Ga$_6$Al$_2$PAs$_7$ in P3m1 was studied in PBE, where its conduction-band effective mass equals 0.07 m_0.

rutile zinc fluoride in P4$_2$/mnm (uniaxial [001] strain of +1.5%) was studied in PBE+D3, where its E$_{strain}$ equals 0.885 meV atom⁻¹ and its σ (uniaxial, tension positive) equals 1.623 GPa.

Within HSE06@PBE, HfOS (hafnium oxysulfide) in P2$_1$3 is found to have a theoretical smallest direct gap of 4.872 eV.

Ba$_2$SrZr$_3$O$_9$ in P$\bar{3}$m1 was studied in rigid-ion Morse (force field), where its K$_0$ equals 181 GPa.

Within PBE, MoRe in P3m1 (P = 16 GPa) is found to have an electronic density of states near the Fermi level (within about 0.2 eV) of 1.093 states/eV per atom and an average Fermi velocity of 3.843 10⁵ m/s.

sinoite (disilicon dinitride oxide) was studied in HSE06, where its theoretical smallest direct gap equals 6.443 eV.

Within HSE03, BaPbTi$_2$O$_6$ in Amm2 (under biaxial strain of +1.5% in the (001) plane, other dimensions fixed) is found to have a theoretical smallest direct gap of 3.576 eV.

Within PBEsol, NbWIr$_6$ in P$\bar{6}$m2 is found to have an electronic density of states near the Fermi level (within about 0.2 eV) of 0.445 states/eV per atom.

Sr$_2$TiSnO$_6$ in Pmm2 (in the Ba$_2$TiSnO$_6$ lattice) was studied in r2SCAN (remark: doubtful), where its conduction-band effective mass equals 0.42 m_0.

Within PET-MAD-S 1.6 (machine-learned potential), Hg$_2$SSe in P3m1 is found to have a K$_0$ of 49 GPa.

GdNi6As4 in P-6m2 was studied in PBE+U, where its length of lattice vector a equals 6.865 angstrom and its cell parameter along the c axis equals 3.791 angstrom.

Within LDA, GeSnO4 in Cmmm (+3% uniaxial strain along [010], other dimensions held) (remark: without LO-TO splitting) is found to have a highest optical phonon frequency at Γ of 759 cm-1.

In the lab, unstrained Cu2O (cuprite, Pn-3m) shows a highest zone-centre phonon of 605 cm⁻¹ (single crystal, infrared reflectance with Kramers-Kronig transformation). Within MACE-MPA-0 (machine-learned potential), Cu$_2$O (cuprous oxide) in Pn$\bar{3}$m (under biaxial strain of +2.4% in the (110) plane) (remark: without LO-TO splitting) is found to have a highest optical phonon frequency at Γ of 592 cm-1.

Within GLLB-SC, Mg$_4$CBr$_4$ in I4/mmm (P = 3 GPa) is found to have a conduction-band effective mass of 0.22 m_0.

Within PBEsol+D3(BJ), Au2BiAsO8 in C2 is found to have a reciprocal of the direction-averaged inverse hole effective mass of 4.210 m_0.

When Cd5SeTe4 (alloy, F-43m) at ambient pressure is measured, the band gap is 1.43 eV (photoluminescence). Cd$_5$SeTe$_4$ in I4/mmm (P = 2 GPa) was studied in revTPSS, where its theoretical VBM–CBM gap equals 0.00 eV.